{"formula": "marcasite-type FeSe2", "sg": "Pnnm", "xc": "GGA-PBEsol", "remark": "doubtful", "static permittivity": 34.8}
{"formula": "Ba₂F₂IBr", "sg": "P4mm", "case": "1 + 1 superlattice", "xc": "GGA-PBE", "static permittivity": 10.2}
{"formula": "PdPtAs₄", "sg": "C2", "case": "2 + 2 superlattice", "xc": "GGA-PBEsol", "remark": "doubtful", "static permittivity": 30.0}
{"formula": "KNaTaNbO₆", "sg": "R3", "case": "1 + 1 superlattice", "xc": "GGA-PBE", "static permittivity": 78.8}
{"formula": "CdHgZn₂S₂Se₂", "sg": "P3m1", "case": "1 + 1 superlattice", "xc": "GGA-PBEsol", "remark": "doubtful", "static permittivity": 12.6}
{"formula": "La₂AlGaO₆", "sg": "P4/mmm", "case": "1 + 1 superlattice", "xc": "GGA-PBEsol", "static permittivity": 62.2}
{"formula": "WSSe", "sg": "P-6m2", "xc": "PBE+D3(BJ)", "remark": "doubtful", "static permittivity": 12.7}
{"formula": "anatase TiO2", "sg": "I41/amd", "experimental value": "static permittivity = 31 (anatase, 298 K, at 1 MHz)", "xc": "LDA", "static permittivity": 41.6}
{"formula": "FeSeS", "sg": "P2₁2₁2", "case": "2 + 2 superlattice", "xc": "GGA-PBEsol", "remark": "doubtful", "static permittivity": 32.5}
{"formula": "rock-salt CsBr", "sg": "Fm-3m", "experimental value": "CsBr (CsCl type, Pm-3m): static permittivity = 6.66", "xc": "GGA-PBE", "static permittivity": 6.2}
{"formula": "anatase HfO₂", "experimental value": "HfO2 (phase not stated): static permittivity = 25 (bulk value)", "xc": "LDA", "static permittivity": 12.4}
{"formula": "AlGaN2", "sg": "P3m1", "case": "1 + 1 superlattice", "xc": "GGA-PBEsol", "static permittivity": 9.4}
{"formula": "LaYO₃", "sg": "P-3m1", "case": "2 + 2 superlattice", "experimental value": "LaYO3 (Pnma): static permittivity = 29 (film, La2O3 and Y2O3 combined 1:1)", "xc": "GGA-PBE", "remark": "doubtful", "static permittivity": 28.0}
{"formula": "WMoSe₂S₂", "sg": "P-6m2", "case": "2 + 2 superlattice", "xc": "PBE+D3(BJ)", "remark": "doubtful", "static permittivity": 13.5}
{"formula": "rock-salt NaCl", "sg": "Fm-3m", "experimental value": "static permittivity = 5.9", "xc": "BLYP", "static permittivity": 7.0}